Simulation summary

* Bi2 O1 S2 (space group P4/nmm), at 8 GPa: r²SCAN+rVV10 calculated minimum direct band gap 0.941 eV; vs experimental value: Bi2 O1 S2 (P4/nmm): optical gap 0.99 eV (from a Tauc plot that assumes a direct transition, at an unstated temperature, by diffuse reflectance, on a powder)
* Cd1 Cu2 Si1 Te4 (space group Aem2): HSE06 hybrid DFT ρ 5.693 g cm⁻³, mean nearest-neighbour distance 2.586 Å, cell parameter a 8.658 Å, b 8.620 Å, c 12.16 Å; vs experimental value: Cd1 Cu2 Si1 Te4 (tetragonal, I-42m): density 5.8811 g/cm³ (calculated from X-ray cell)
* MnAlB (space group Cmmm): DFT (PBEsol) minimum optical phonon frequency ω_min at the Γ point (imaginary modes negative) 123.7 1/cm
* Al5 Co1 Cu2 Ni1 Ru1 (space group Amm2): DFT (PBEsol) density of electronic states g(E) within roughly 0.2 eV on either side of the Fermi level 0.324 states/eV per atom, largest local magnetic moment (spin contribution) 0.129 Bohr magnetons, spin polarisation near the Fermi level 1.70 %
* SrCd2As2 (space group P-3m1): DFT (PBEsol) single-crystal elastic constant C33 85.03 GPa, single-crystal elastic constant C44 26.89 GPa, Poisson's ratio (Voigt–Reuss–Hill average) 0.257, longitudinal acoustic velocity (polycrystalline average) 3.938 km s⁻¹, transverse acoustic velocity vT in polycrystalline form 2.252 km s⁻¹, Debye temperature derived from elastic moduli 254.6 K
* Cl3 Pb1 Rb1 (space group R-3c): HISS calculated minimum direct band gap 3.637 eV
* Ag1 Sc4 Zr1 (space group P4/mmm), +1.6% biaxial strain in the (001) plane: r2SCAN meta-GGA atomic volume 23.4 A^3/atom
* B4 Li4 S1 Se6 Te1 (space group P1): HSE06 hybrid DFT (remark: doubtful: the result may have an error that comes from the set-up or the analysis) mean radius of the first coordination shell around the lithium site 2.591 Å
* VWB4 (space group Pmmm), -1% uniaxial strain along [100]: r2SCAN meta-GGA atomic volume 8.2 A^3/atom
* Pb6 S1 Se2 Te3 (space group C2/m): PET-MAD-S 1.6 (machine-learned potential) (remark: without LO-TO splitting) highest-frequency Γ mode without LO–TO splitting 163 1/cm
* C2 Cl4 N3 P1 (space group Cmcm), -1% uniaxial strain along [001]: HSE06+D3 atomic volume 20.4 A^3/atom
* FePO (space group P21/c): r2SCAN meta-GGA (remark: doubtful: the cell is unstable against strain in DFT) Voigt–Reuss–Hill shear modulus 91.86 GPa, Hill Young's modulus EH 233.6 GPa, Poisson's ratio (Voigt–Reuss–Hill average) 0.272, longitudinal acoustic velocity (polycrystalline average) 7.507 km s⁻¹, transverse acoustic velocity vT in polycrystalline form 4.204 km s⁻¹, Debye temperature derived from elastic moduli 627.4 K
* Au1 Ga1 Sc1 (space group P-6m2): HSE06 hybrid DFT density of electronic states g(E) within roughly 0.2 eV on either side of the Fermi level 0.303 states/eV per atom, ⟨vF⟩ 8.102 10⁵ m/s
* ordered PuAs0.75P0.25 (space group Pm-3m), +0.5% biaxial strain in the (001) plane: r2SCAN meta-GGA (remark: doubtful: the cells may be in different spin or electronic states, so their differences needn't come from the stated change) net magnetic moment μ 2.50 Bohr magnetons per atom
* Co1 Ir2 W1 (space group Cmcm): r2SCAN meta-GGA (remark: doubtful: it includes the strain energy of another functional's geometry) enthalpy of formation -0.21 eV/atom
* F5 Lu1 Mg1 (space group C2/c): r2SCAN meta-GGA average Mg-site bond length (6 nearest neighbors) 1.968 Å
* Ir1 Si1 Ti1 (space group Pnma), at 10 GPa: r2SCAN meta-GGA power reflection coefficient at 589 nm 51.74 %, refractive index at a wavelength of 589 nm 3.642, absorption index k at 589 nm 2.940, refractive index at a wavelength of 193 nm 1.973, absorption index k at 193 nm 2.182
* S1 Se1 Si1 (space group Pm): rev-vdW-DF2 (remark: doubtful: it relaxed to a cell whose proportions differ from the given one's by over 8%) calculated minimum direct band gap 2.197 eV
* Ag2Te3 (space group Immm): r²SCAN+SOC calculated band gap Eg 0.00 eV
* Hg1 Pb1 S2 (space group P3m1), on the lattice of SnHgS2: DFT (PBEsol) density of electronic states g(E) within roughly 0.2 eV on either side of the Fermi level 0.135 states/eV per atom, single-crystal elastic constant C11 68.53 GPa, single-crystal elastic constant C12 31.09 GPa, single-crystal elastic constant C13 2.96 GPa, single-crystal elastic constant C33 -4.66 GPa, single-crystal elastic constant C44 -2.49 GPa
* CsMg3CdBi3 (space group Pmm2): EV93 calculated minimum direct band gap 0.601 eV
* Pb4 S2 Se3 Sn1 (space group R-3m): PET-OMat-S (machine-learned potential) enthalpy of formation -0.53 eV/atom
* NbTaTi2O8 (space group C222): r2SCAN meta-GGA enthalpy of formation -3.10 eV/atom
* Au1 Rh2 Y3 (space group P4/mmm): HSEsol calculated band gap Eg 0.00 eV